Simulation summary

r²SCAN gives ordered SrBr0.25Cl1.75 [P-43m] a volume of 29.2 Å³/atom.
PBEsol gives ordered Sr2MgSb0.5As1.5 [Cm] a volume of 29.3 Å³/atom.
LDA predicts that ordered Cd0.5Zn0.5S0.625Se0.375 [P3m1] has a volume of 22.5 Å³/atom.
PBEsol predicts that ordered Mg0.75Zn0.25O [P4/nmm] has a volume of 9.4 Å³/atom.
Experiment gives S (Fddd) a volume of 26.15 Å³/atom (293 K, diffraction). PET-OMat-S+D3(BJ) (machine-learned potential) predicts that S [Cmme] (remark: doubtful: it relaxed to a cell whose proportions differ from the given one's by over 8%) has a volume of 22.8 Å³/atom.
TM predicts that SrBa2Si6 [R-3] has a volume of 23.9 Å³/atom.
Experimentally, PtGe (Pnma) has a volume of 16.14 Å³/atom (diffraction). SevenNet-0 (machine-learned potential) gives MnP-type platinum monogermanide [Pnma] a volume of 16.9 Å³/atom.
HISS gives B5N2SbPAs [Cm] a volume of 10.3 Å³/atom.
optPBE-vdW predicts that HfIn [P4/nmm] has a volume of 23.3 Å³/atom.
HSE06 predicts that Nb2CrMn [Fm-3m] (+2% uniaxial strain along [001]) has a volume of 14.4 Å³/atom.
r²SCAN predicts that CdEu4STe4 [R3m] has a volume of 31.8 Å³/atom.
LDA gives CoAsO4 [C2/m] (at a pressure of 2 GPa) a volume of 9.5 Å³/atom.
PBEsol gives tetragonal SrHfO3 [I4/mcm] (+0.75% biaxial strain in the (110) plane) a volume of 13.7 Å³/atom.
AM05 predicts that WNi3Ga2 [P4/mmm] has a volume of 12.1 Å³/atom.
PBEsol predicts that CuLuMgP2 [P3m1] has a volume of 17.8 Å³/atom.
HSE06 gives WSrBa2O6 [C2/m] a volume of 15.8 Å³/atom.
r²SCAN gives ordered Mg0.8Zn0.2S0.4Se0.6 [Imm2] (ε_biax = -0.75% in the (001) plane) a volume of 24.0 Å³/atom.
SG4 predicts that Al3B3As4Sb2 [P3m1] (-1.5% biaxial strain in the (0001) plane) has a volume of 19.1 Å³/atom.
In experiments on TiO2 (Pnma) at ambient pressure, the volume is 11.43 Å³/atom (diffraction). GFN1-xTB (tight binding) gives ramsdellite TiO2 [Pnma] (at 10 GPa) a volume of 9.1 Å³/atom.
MS-PBEl predicts that SnSc2C [R-3m] has a volume of 18.5 Å³/atom.
LDA gives SnMo3S7Se [P3m1] a volume of 18.2 Å³/atom.
SCAN gives NiZr2Y [P4mm] a volume of 21.6 Å³/atom.
r²SCAN predicts that NaCuS [P-6m2] has a volume of 17.9 Å³/atom.
r²SCAN predicts that Ga2CuRh4Cr [P4/mmm] (at a pressure of 5 GPa) has a volume of 13.0 Å³/atom.
r²SCAN predicts that ordered In0.6Al0.4Sb0.4As0.6 [R3m] (-1% axial strain in the [1-100] direction) has a volume of 28.7 Å³/atom.
PET-MAD-S 1.6 (machine-learned potential) gives MgCs2I3Cl [Immm] a volume of 41.7 Å³/atom.
HSE12s gives PdIr2Zr [P4/mmm] a volume of 15.3 Å³/atom.
Stillinger-Weber (force field) gives ZnCd2SeTe2 [Imm2] a volume of 29.9 Å³/atom.
r²SCAN gives Cu2AlBSe4 [I-4] a volume of 19.2 Å³/atom.
PET-MAD-S 1.6 (machine-learned potential) gives Ca4AsSeSCl [I-4m2] a volume of 25.3 Å³/atom.
PET-MAD-S 1.6 (machine-learned potential) predicts that lithium hexafluorophosphate [Fm-3m] has a volume of 12.0 Å³/atom.
r²SCAN predicts that Cu2SrSiS3Se [P1] has a volume of 21.3 Å³/atom.